Calculations on ordered InBr0.5I0.5 [C2/m] with PET-OMat-S (machine-learned potential) yield a volume of 37 Å^3/atom.

Calculations on a (311) film of Sr (about 8 Å thick) with DFT (LDA) (remark: doubtful) yield an E_vac − E_F of 2.6 eV.

With DFT (LDA), we obtain for a (11-20)-oriented surface of copper chromium disulfide [R3m] (6.9 Å thick film) an E_vac − E_F of 5.0 eV.

With HSE06@PBE, we obtain for the (11-20) surface of MgCd2S2Se [P3m1] (6.3 Å film) an E_vac − E_CBM of 3.7 eV.

Calculations on a two-dimensional structure of SbNbSe4 [P2/m] (1-layer) with rVV10 (remark: doubtful: it includes the strain energy of another functional's geometry) yield a formation energy per atom of -0.3 eV/atom.

With HSE06@PBE, we obtain for the (001) surface of theta-Al2O3 [C2/m] (5.5 Å film) an E_vac − E_CBM of 3.2 eV. Measurements on Al2O3 (amorphous) find an electron affinity of 3 eV.

With DFT (LDA), we obtain for a two-dimensional structure of InGaSeTe [P3m1] (2-layer) a computed E_gap of 0.4 eV.

Calculations on RuWO5 [Amm2] with CHGNet 0.3.0 (machine-learned potential) (remark: without LO-TO splitting) yield an ω_max(Γ) of 737 1/cm.

Calculations on shandite-type Co3Sn2S2 with DFT-PBEsol yield a unit-cell edge length a of 5.291 Å and a c-axis lattice parameter of 12.98 Å. Experiment gives it a = 5.375, c = 13.189 Å (powder XRD).

With DFT-PBE, we obtain for the (100) surface of LiAgF2 [Pmn21] (4.7 Å film) a surface energy γ of 0.3 J m-2.

With DFT (LDA), we obtain for a (001)-oriented surface of Ni2Cu5 [C2/m] (14.9 Å thick film) (remark: doubtful: it includes the strain energy of another functional's geometry) a surface energy γ of 2.4 J m-2.

With DFT-PBEsol, we obtain for In2Ga4As3P3 [Cm] a volume of 23 Å^3/atom.

Calculations on TaWS3Se [P3m1] with r²SCAN+rVV10 yield a DOS within ~0.4 eV of E_F of 0.341 states/eV per atom.

Calculations on a neutral vacancy on the Ga sublattice (VGa) (site 1 of 4) in Ga4AlAs2Sb3 [R3m] (30-atom supercell, elemental reference states) with DFT-PBEsol yield an E_f of 2.7 eV.

With HSE06@PBE, we obtain for a two-dimensional structure of ordered Sn0.5Ge0.5S [Pmc2_1] (3-layer) (remark: doubtful) an E_vac − E_CBM of 3.0 eV.

With revTPSS, we obtain for a two-dimensional structure of In3Al2GaSe6 (remark: doubtful: it includes the strain energy of another functional's geometry) a formation energy per atom of -0.6 eV/atom.

Calculations on a (100)-oriented surface of B27 titanium monosilicide (6.5 Å thick film) with DFT-r2SCAN (remark: doubtful: the gap is so narrow that the bands may be crossed or inverted) yield a computed direct gap E_g,dir of 0.138 eV.

With PET-OMat-S (machine-learned potential), we obtain for a neutral vacancy on the C sublattice (VC) in wurtzite germanium carbide [P6_3mc] (48-site supercell, μ_Ge at the Ge-rich limit) an E_f of 2.7 eV.

Calculations on a two-dimensional structure of Zn4Pb3GeO8 with DFT-PBE yield an avg. NN distance r_NN of 2.080 Å, a thickness excluding van der Waals radii of 1.669 Å, a unit-cell edge length a of 7.887 Å, a mean interatomic distance between lead and its 4 nearest neighbouring atoms of 2.353 Å and a mean interatomic distance between germanium and its 4 nearest neighbouring atoms of 2.072 Å.

With MACE-MPA-0 (machine-learned potential), we obtain for a neutral vacancy on the N sublattice (VN) in ordered Ta0.5Nb0.5N [P-6m2] (36-atom supercell, elemental reference states) an E_f of 1.8 eV.

With DFT-PBE, we obtain for a neutral vacancy on the S sublattice (VS) in HfSiS [P4/nmm] (in-plane strain: -1% biaxial, plane: (001), cell size: 24 atoms, μ_i = μ_i(pure element)) (remark: doubtful: it includes the strain energy of another functional's geometry) an E_f of 3.2 eV.

Calculations on Ta replacing Nb (TaNb) in WC-type niobium nitride [P-6m2] (1 out of 18) with DFT-PBE yield a unit-cell edge length a of 2.960 Å, a c-axis lattice parameter of 2.885 Å, a ⟨d_NN⟩ (dopant site, 6-fold coordination) of 2.224 Å and a change in average atomic volume of -0.011 %.

Calculations on Ni replacing Be (NiBe) (4-fold site) in CaBe2Ge2 [Cmme] (1 out of 12) with SevenNet-0 (machine-learned potential) yield a substitutional energy of -1.0 eV.

Calculations on tetragonal hafnium oxide with DFT-PBE yield a unit-cell edge length a of 3.603 Å, a c-axis lattice parameter of 5.241 Å, a ρ_calc of 10.28 g/cm3, an avg. NN distance r_NN of 2.074 Å and a minimum interatomic distance of 2.074 Å. In experiments on HfO2 (tetragonal, P42/nmc), the density is 10010 kg/m³.

Calculations on a two-dimensional structure of PbTiCl6 [R3] (1-layer) with DFT (LDA) (remark: doubtful) yield an E_vac − E_CBM of 5.8 eV.

Calculations on α-quartz silica [P3_221] with revPBE yield a computed E_gap of 6.1 eV. Experiment gives it a band gap of 9.0 eV (quartz, approximate).

With RPBE, we obtain for a sheet of W3S4Se2 [Cm] (1 layer) (remark: doubtful: it includes the strain energy of another functional's geometry) a formation energy per atom of -0.6 eV/atom.

Calculations on Hf3S4Se2 [C2/m] with PBE+D3(BJ) yield a formation energy per atom of -1.6 eV/atom.

With DFT-PBEsol, we obtain for a (010)-oriented surface of TiIrSi2 [P2_1/m] (4.0 Å thick film) an avg. NN distance r_NN of 2.487 Å, a film thickness (nucleus to nucleus) of 2.619 Å and a minimum interatomic distance of 2.439 Å.

Calculations on a neutral Al antisite on the Ta site (AlTa) in TiTaAl6 [P4/mmm] (32-atom supercell, elemental reference states) with SCAN (remark: doubtful: it includes the strain energy of another functional's geometry) yield an E_f of 1.9 eV.

Calculations on a (11-20)-oriented surface of PtNiTe2 [R3m] (3.9 Å thick film) with DFT (LDA) yield a surface energy γ of 0.9 J m-2.

Calculations on Sr2ZrSnO6 [I4/m] with DFT-PBEsol (remark: doubtful) yield a hole effective mass m_h* harmonically averaged over directions of 2.369 m_0.